DFT results

We ran LDA on Al-substituted rutile TiO2 (8-f.u. supercell, 2 Al_Ti, 1 oxygen vacancy) (film orientation: (101), biaxial strain: -1%, space group: P1, configuration: lowest in energy found, axes: ideal rutile cell) (remark: not checked against measurements) and found that its lattice constant a is 4.482 Å, its lattice constant b is 4.459 Å, its lattice constant c is 2.935 Å, its volume per formula unit is 29.31 Å³ and its largest deviation of a cell angle from 90° is 1.7 degrees.

When CrB-type NbB (with b the longest axis and c the shortest) is calculated with PBEsol, the lattice constant a is 3.277 Å, the lattice constant b is 8.690 Å and the lattice constant c is 3.152 Å. Experimentally, it has a = 3.297, b = 8.722, c = 3.165 Å (on the paper's own axes).